Computed values

According to r2SCAN+U, Mg₅V₃O₈ [Cmcm] has a bulk modulus of 174 GPa.

Experiment gives Fe2P (P-62m) a bulk modulus of 165 GPa (powder). At the DFT-r2SCAN level, orthorhombic Fe₂P shows a bulk modulus of 212 GPa.